C8H16N6O6S2 (P-1): theory against experiment

### Volume
| source | value | notes |
|---|---|---|
| measured | 9.47 Å³/atom | 296 K, diffraction |
| r2SCAN+rVV10 | 9.1 Å³/atom | calculated |